First-principles data

Crystal & Space group & Method & Result & experimental value \\
\hline
RuNiSi$_4$ & R-3m & MACE-MPA-0 (machine-learned potential) & modulus of rigidity (Hill average) 18.14 GPa; isotropic Young's modulus in the Voigt–Reuss–Hill (VRH) scheme 52.36 GPa; elastic stiffness c11 172.1 GPa; elastic stiffness c12 139.0 GPa; elastic stiffness c13 135.8 GPa; elastic stiffness c33 234.9 GPa & - \\
KMgBi & P4/nmm & PET-OMat-S (machine-learned potential) & modulus of rigidity (Hill average) 11.88 GPa; isotropic Young's modulus in the Voigt–Reuss–Hill (VRH) scheme 29.50 GPa; elastic stiffness c11 42.74 GPa; elastic stiffness c12 8.56 GPa; elastic stiffness c13 10.79 GPa; elastic stiffness c33 27.94 GPa & - \\
InP (indium phosphide) & - & DFT (PBE) & modulus of rigidity (Hill average) 31.76 GPa; isotropic Young's modulus in the Voigt–Reuss–Hill (VRH) scheme 81.04 GPa; elastic stiffness c11 88.09 GPa; elastic stiffness c12 46.41 GPa; elastic stiffness c44 42.12 GPa & shear modulus 34.3 GPa (isotropic average of measured elastic constants), Young's modulus 93.8 GPa (zincblende, isotropic polycrystal average), C11 102.2 GPa (single crystal, 298 K), C12 57.6 GPa (cubic ZnS structure), C44 45.6 GPa (zincblende, 300 K) \\
GaN (gallium nitride) & P6$_3$/mmc & PET-OMat-S (machine-learned potential) & modulus of rigidity (Hill average) 77.98 GPa; isotropic Young's modulus in the Voigt–Reuss–Hill (VRH) scheme 195.7 GPa; energy relative to wurtzite 238.0 meV per atom; Voigt-Reuss-Hill Poisson ratio ν$_{VRH}$ 0.255; longitudinal sound speed in the polycrystalline material 6.295 km s⁻¹; v$_t$ (polycrystal) 3.610 km s⁻¹ & GaN (P63mc): transverse speed of sound 4.444 km/s (single crystal, average of measured single-crystal elastic constants); GaN (hexagonal, P63mc): Young's modulus 305 GPa (Voigt average of measured single-crystal stiffnesses); GaN (wurtzite, P63mc): shear modulus 121 GPa (single crystal, indentation), Poisson's ratio 0.23, longitudinal speed of sound 8 km/s \\